Formula & Symmetry & System & Theory & Result & observed \\
\hline
C15 ZrCr2 & Fd-3m & - & MS2 & cell volume per atom 15 Å3/atom & volume = 15.65 Å³/atom (diffraction) \\
Sc$_{3}$CrO$_{6}$ & R-3 & - & optB86b-vdW & Cr spin moment 2.38 μB & - \\
stibnite Sb2S3 & Pnma & on the r2SCAN+rVV10 structure & DD-r2SCANH with spin-orbit coupling & theoretical bandgap 1.8 eV & band gap = 1.68 eV \\
CaZn2N2 & P-3m1 & - & RPBE & a-axis lattice constant 3.509 Å; c-axis lattice parameter 6.116 Å & a = 3.464, c = 6.01 Å (powder X-ray diffraction) \\
rutile NiF$_{2}$ & - & - & vdW-DF-cx & shear modulus (isotropic average) 37.5 GPa; isotropic modulus of elasticity E 102 GPa; ν (polycrystalline) 0.357; c$_{11}$ 135 GPa; c$_{12}$ 114 GPa; c$_{13}$ 93.1 GPa & shear modulus = 45.9 GPa, Poisson's ratio = 0.331 (rutile, 300 K, Hill average from single-crystal elastic constants, ultrasonic pulse), C11 = 145 GPa (300 K, ultrasonic pulse superposition), C12 = 110.4 GPa (300 K, ultrasonic pulse superposition), C13 = 90.9 GPa (300 K, ultrasonic pulse superposition) \\
Ca$_{3}$Al$_{2}$Si$_{3}$O$_{12}$ & Ia-3d & - & r2SCAN+D3 & cell volume per atom 10 Å3/atom & volume = 10.39 Å³/atom (293 K, diffraction) \\
orthorhombic CrAs & - & - & vdW-DF-cx & cell volume per atom 15 Å3/atom & volume = 15.57 Å³/atom (diffraction) \\
zincospiroffite (Zn$_{2}$Te$_{3}$O$_{8}$) & - & - & HSE06, corrected for spin-orbit coupling & theoretical minimum direct energy gap 4.80 eV & - \\